DFT results

PbSnO3 (Amm2), -1% uniaxial strain along [001]; DFT (PBE); mean atomic volume 14.2 Å^3/atom [experiment: unstrained PbSnO3 (Fd-3m): volume 15.39 Å³/atom (diffraction)]
rhombohedral Bi (R-3m), at 4.5 GPa; PW91 (remark: doubtful); density of states within about 0.2 eV of the Fermi energy 0.063 states/eV per atom; orientationally averaged unscreened plasma frequency 2.758 eV; bare in-plane plasma frequency ω_p,ab 3.087 eV; ħω_p,c 1.940 eV; direction-averaged resistivity scaling figure of merit (ρ_0λ) 58.68 10⁻¹⁶ Ω m²; in-plane ρλ product 48.22 10⁻¹⁶ Ω m²
Cu2ZnHfS4 (I-4); revTPSS (remark: doubtful: it includes the strain energy of another functional's geometry); enthalpy of formation -0.68 eV/atom
OsRu3B8 (Amm2); SevenNet-l3i5 (machine-learned potential); wavenumber of the lowest-lying optical phonon at the Brillouin zone centre (negative if imaginary) 113.7 1/cm
PdNiSi2 (P21/m, No. 11); DFT (PBE); a 5.409 Å; b-axis length 3.410 Å; lattice constant c 5.938 Å; volumetric mass density 6.710 g/cm³; mean nearest-neighbor separation 2.352 Å; lattice parameter β (conventional cell) 90.47 °
HfCl3 (P-31m, No. 162); vdW-DF-C09; density of states at the Fermi level 0.710 states/eV per atom
Fe2RuNi (P2/m, No. 10), at the lattice parameters of Fe2CoNi; SCAN; net magnetic moment μ 1.50 Bohr magnetons per atom
ZrHfO4 (C2); DFT (PBE) (remark: doubtful); hole effective mass m_h* harmonically averaged over directions 1.868 m_0
HfZrIrP (Pm, No. 6), at the lattice parameters of HfZrCoP; DFT (PBE); mean nearest-neighbor separation 2.528 Å; avg. NN distance at the Ir site (2 neighbors) 2.431 Å
LuCuH2F2 (R3m, No. 160); PBE+D3(BJ) (remark: doubtful); effective mass of electrons 0.54 m_0
SnWO5 (Cm, No. 8), under 10 GPa; DFT (r2SCAN); d_max from W to its first coordination shell 2.098 Å; (V − V_0)/V_0 -7.012 %
H4Pb2CuO4Cl2 (P4mm, No. 99), ε_biax = -2% in the (001) plane; DFT (PBEsol) (remark: doubtful); largest single-site spin moment (m_max) 0.600 Bohr magnetons; strain energy E_s 4.125 meV/atom
GaAlAsSb (P3m1, No. 156); DFT (PBE); incompressibility 55 GPa
RbC8 (Fddd, No. 70), -2.25% strain applied along the [010] axis; PBE+D3; computed band gap E_g 0.00 eV [experiment: unstrained RbC8 (Fddd): band gap 0 eV (a metal, no gap)]
GeSi2N4 (R3m, No. 160), under 8 GPa; DFT-LDA; effective mass of electrons 0.37 m_0
Ru (Fm-3m, No. 225); DFT (r2SCAN); mean atomic volume 13.6 Å^3/atom [experiment: Ru (P63/mmc): volume 13.57 Å³/atom (diffraction)]
WMo3S6Te2 (Imm2, No. 44), ε_biax = -3% in the (010) plane; r²SCAN+rVV10 (remark: doubtful: the gap is so narrow that the bands may be inverted); hole effective mass m_h* harmonically averaged over directions 1.568 m_0
MgZn4S4Se (R3m, No. 160); DFT (PBE); mean atomic volume 21.4 Å^3/atom
LaYAl2O6 (P-3m1, No. 164); SCAN (remark: doubtful: it includes the strain energy of another functional's geometry); enthalpy of formation -3.52 eV/atom
Cd2TiMnO6 (P4/mmm, No. 123); DFT (PBE); enthalpy of formation -1.67 eV/atom
GeSn7 (P-43m, No. 215), +1.6% strain applied along the [110] axis; optB88-vdW; mean atomic volume 35.2 Å^3/atom
La3InC (Pm-3m, No. 221); AM05; density of states within about 0.2 eV of the Fermi energy 0.755 states/eV per atom
Au4AlGa3O8 (P-3m1, No. 164); MACE-MPA-0 (machine-learned potential); enthalpy of formation -1.46 eV/atom
TiTaRuCu (P4mm, No. 99); DFT (PBEsol); c13 173.6 GPa; c33 262.0 GPa; c44 74.07 GPa; Hill-averaged Poisson ratio 0.342; longitudinal sound velocity v_l (polycrystalline) 5.237 km s⁻¹; polycrystalline transverse sound velocity 2.564 km s⁻¹
BaTi2Sb2S (P4/mmm, No. 123); DFT (PBEsol); net magnetic moment μ 0.28 Bohr magnetons per atom
A15 Ti3Hg (Pm-3n); DFT (r2SCAN); computed band gap E_g 0.00 eV
BaMg2P2 (P-3m1, No. 164), ε_biax = +0.75% in the (0001) plane; DFT-LDA; effective mass of electrons 0.38 m_0
AuCuSn2 (P-3m1, No. 164); r²SCAN+SOC; mean atomic volume 20.6 Å^3/atom
CrB-type CaSi (Cmcm, No. 63); DFT (r2SCAN); a 4.549 Å; b-axis length 10.71 Å; lattice constant c 3.904 Å; volumetric mass density 2.381 g/cm³; mean nearest-neighbor separation 2.766 Å [experiment: a = 4.59, b = 10.795, c = 3.91 Å (diffraction, on the paper's own axes), density 2.39 g/cm³ (orthorhombic, 298 K)]
Cd5SSe4 (Immm); PET-MAD-S 1.6 (machine-learned potential) (remark: without LO-TO splitting); ω_max(Γ) 216 1/cm
L12 MnZn3 (Pm-3m, No. 221); DFT (PBEsol) (remark: not the ground state); net magnetic moment μ 0.60 Bohr magnetons per atom
3C-SiC; GFN1-xTB (tight binding); relative total energy (R3m phase taken as zero) -10.70 meV/atom